{"formula": "GaIn2N2As(11-20) surface", "sg": "P3m1", "case": "slab thickness = 5.4 Å", "xc": "GGA-PBEsol", "calculated band gap [eV]": 0.17}
{"formula": "Fe2CaPAs(1 0 0) surface", "sg": "I4mm", "case": "slab thickness = 7.7 Å", "xc": "GGA-PBEsol", "work function [eV]": 4.07}
{"formula": "AlIn2P2As(1 0 0) surface", "sg": "Imm2", "case": "slab thickness = 4.2 Å", "xc": "HSE06@PBE", "electron affinity [eV]": 3.35}
{"formula": "LiPtGa2 intermetallic", "sg": "Fm-3m", "xc": "GGA-PBEsol", "lattice constant a [Å]": 6.098, "experiment": "a = 6.055 Å (diffraction)"}
{"formula": "MnP (manganese phosphide)", "sg": "Pnma", "case": "(1 0 0) slab, slab thickness = 5.1 Å", "xc": "GGA-PBEsol", "work function [eV]": 4.93}
{"formula": "Ta2Mo2S7Se", "sg": "P3m1", "case": "P on the S site (site 7 of 7), 1 of 21 replaced", "xc": "PBE+D3(BJ)", "lattice constant a [Å]": 3.241, "lattice constant c [Å]": 24.20, "mean distance from the doped site to its 3 nearest neighbours [Å]": 2.442, "change in volume per atom [%]": 0.019}
{"formula": "bcc niobium", "xc": "PET-OMAD-S (machine-learned potential)", "shear modulus (Hill average) [GPa]": 22.19, "Young's modulus (Hill average) [GPa]": 63.39, "elastic constant C11 [GPa]": 196.3, "elastic constant C12 [GPa]": 123.0, "elastic constant C44 [GPa]": 15.66, "experiment": "shear modulus = 37 GPa, Young's modulus = 105 GPa (293 K, isotropic aggregate), C11 = 246.5 GPa (bcc, single crystal, 300 K), C12 = 134 GPa (cubic, single crystal, 298 K), C44 = 29 GPa (bcc, single crystal, 300 K, adiabatic)"}
{"formula": "CdTeMoO6", "sg": "P-421m", "case": "two-dimensional structure, N = 2 layers", "xc": "rev-vdW-DF2", "calculated smallest direct gap [eV]": 3.131, "experiment": "bulk CdTeMoO6 (tetragonal, P-421m): band gap = 3.59 eV"}
{"formula": "titanium dioxide-II(0 1 0) surface", "sg": "Pbcn", "case": "slab thickness = 11.2 Å", "xc": "HSE", "calculated band gap [eV]": 4.14, "experiment": "TiO2 (Pbcn): band gap = 3.18 eV (powder, nanostructure, valence-loss EELS and UV-VIS diffuse reflectance)"}
{"formula": "rock-salt scandium nitride(0 0 1) surface", "case": "slab thickness = 20.3 Å", "xc": "r2SCAN+D3(BJ)-ATM", "surface energy [J/m²]": 1.58}
{"formula": "tin hydride Sn3H", "case": "two-dimensional structure", "xc": "r²SCAN", "ionization potential [eV]": 4.61}
{"formula": "cadmium mercury zinc sulfide Cd2HgZn2S5", "sg": "R3m", "xc": "PBE0", "calculated widest gap near the Fermi level [eV]": 2.372, "calculated gap between filled and empty levels [eV]": 2.372}